Calculated properties

Compound, Symmetry, System, Theory, Result, experimental value
Ge3SiO8, #71, -, PBE, formation energy -1.84 eV/atom, -
MgZn3O4, #156, -1% uniaxial strain along [0001], PBE0@PBE, calculated smallest direct gap 3.755 eV, "MgZn3O4 (alloy, P63mc): band gap = 3.83 eV (film, optical absorption)"
Li2PdH4, #139, -, MACE-MPA-0+D3(BJ) (machine-learned potential), volume 9.0 Å³/atom, -
Cs5NaSe3, #189, -, PBEsol, density 3.867 g/cm³; mean distance to the nearest neighbour 3.226 Å; lattice constant a 9.516 Å; lattice constant c 5.063 Å; mean distance from the Cs site to its first shell of neighbours 3.652 Å, -